| Crystal | Space group | System | lab value | Theory | Remark | Result |
|---|---|---|---|---|---|---|
| TaNi2Ga | P4/mmm | on the lattice of VNi2Ga | - | r2SCAN+rVV10 | - | mean density of states in a window of roughly ±0.2 eV centred on EF 0.609 states/eV per atom; mean magnitude of the group velocity on the Fermi surface 4.816 10⁵ m/s |
| HfTiTe4 | P2/m | at 6 GPa | - | r2SCAN+D3(BJ) | - | mean density of states in a window of roughly ±0.2 eV centred on EF 0.320 states/eV per atom |
| Sc3Au | Pm-3n, cubic | - | - | WC | - | mean density of states in a window of roughly ±0.2 eV centred on EF 1.539 states/eV per atom |
| BaCo2Sn2 | I4/mmm, tetragonal | on the lattice of BaIr2Sn2 | - | GGA-PBEsol | - | mean density of states in a window of roughly ±0.2 eV centred on EF 0.723 states/eV per atom; spin polarisation in the vicinity of the Fermi level 18.52 %; maximum local spin moment 0.445 Bohr magnetons |
| CaAuSi | Pmma, orthorhombic | - | - | optPBE-vdW | doubtful | mean density of states in a window of roughly ±0.2 eV centred on EF 0.302 states/eV per atom |
| orthorhombic cobalt monophosphide | - | - | - | r2SCAN+rVV10 | - | mean density of states in a window of roughly ±0.2 eV centred on EF 0.488 states/eV per atom |
| Ru2Co | P63/mmc, hexagonal | on the lattice of Fe2Co | - | r²SCAN | - | mean density of states in a window of roughly ±0.2 eV centred on EF 0.863 states/eV per atom; spin polarisation in the vicinity of the Fermi level -0.26 %; maximum local spin moment 1.387 Bohr magnetons |
| γ′-Ni3Al | Pm-3m | +1.2% biaxial strain in the (110) plane | unstrained Ni3Al (cubic Cu3Au type (L1_2), Pm-3m): ordered moment 0.075 μB (for Ni, magnetisation) | r2SCAN+rVV10 | - | mean density of states in a window of roughly ±0.2 eV centred on EF 0.592 states/eV per atom; mean magnitude of the group velocity on the Fermi surface 3.059 10⁵ m/s; spin polarisation in the vicinity of the Fermi level -63.64 %; maximum local spin moment 0.333 Bohr magnetons |